Calculated properties

Compound	Symmetry	System	Method	Atomic volume [A^3/atom]	measured
MgTiZnGa	Pmmm	-	HISS	15.9	-
ordered Na0.8Li0.2I	Immm	-	PBEsol	31.4	-
intermetallic YLaIrZn	F-43m	-	r²SCAN	22.7	-
chromium silicide (Cr3Si)	Pm-3n	(111) biaxial strain, ε = -2%	r²SCAN+rVV10	10.9	unstrained Cr3Si (Pm-3n): volume 11.81 Å³/atom (diffraction)
zirconium gallium antimonide (Zr6GaSb)	Pm-3	-	LAK	22.5	-
nickel silicide (Ni2Si)	P-62m	-	BEEF-vdW	11.1	Ni2Si (P63/mmc): volume 10.51 Å³/atom (diffraction)
rubidium silver antimonide (Rb2AgSb)	Cmcm	-	r²SCAN	38.1	-
GaAl5PAs5	P3m1	-	LDA	22.2	-
rubidium potassium indium chloride (RbK2InCl4)	P2/m	-	r²SCAN	32.7	-
lithium strontium arsenide (Li4SrAs2)	R-3m	-	PBEsol	18.8	-
ordered AlAs0.6Sb0.4	Imm2	(001) biaxial strain, ε = +3%	SCAN	26.0	-
intermetallic TaHf2W3	P4/mmm	-	OFR2	17.5	-
δ-AuSn	-	-0.5% strain applied along the [0001] axis	HSE06	22.9	unstrained AuSn (P63/mmc): volume 22.35 Å³/atom (diffraction)
intermetallic RhNi2AgAl4	P4/mmm	-	SCAN	13.0	-
hcp Ru	P63/mmc	-	rev-vdW-DF2	13.8	volume 13.57 Å³/atom (diffraction)
intermetallic SrMg2Pt	R3m	-	PBEsol	25.6	-
CdIn2SnO6	R-3	-	r²SCAN	13.5	-
AuN2Te	P-1	-	r²SCAN+rVV10	25.5	-
GaPOSe2S	P1	-	PBEsol	22.3	-
intermetallic Nb5Ru	P4/mmm	-	rVV10	17.7	-
Ge5SSe2Te2	R3m	-	r²SCAN	24.8	-
Mg2ZnCdPt2O8	Imm2	-	PBE0	11.6	-
CaWS4	I41/a	-	PET-OMat-S (machine-learned potential)	24.6	-
ordered Mg0.4Cd0.6S	Imm2	(100) biaxial strain, ε = +1%	LDA	23.6	-
BaSr3O4	Pm-3m	-1% biaxial strain in the (001) plane	LDA+SOC	17.1	-
Hg4OTe3	P3m1	-	HSE06	30.7	-
intermetallic CuPtCd4	P4/mmm	-	r²SCAN-L	21.5	-
calcium silver aluminum telluride (Ca2AgAlTe4)	I-42m	-	r²SCAN+rVV10	36.8	-
Si4GeSn3	Amm2	-	r²SCAN+rVV10	25.3	-
Mg2CaBN3	P63/mmc	(0001) biaxial strain, ε = -1.5%	optB88-vdW	14.3	-
intermetallic AuAgAl2	P4/mmm	-	EAM (force field)	17.5	-
ordered BaS0.8Se0.2	C2/m	-	HSE06	33.6	-